How well do first-principles methods describe NaH2AsO4·H2O (P21/m)?

Volume. Calculations give 10.03 Å³/atom with r2SCAN+rVV10, 10.36 Å³/atom with SevenNet-0+D3(BJ) (machine-learned potential) and 10.3 Å³/atom with DFT (PBEsol). Experiment gives 10.66 Å³/atom (diffraction).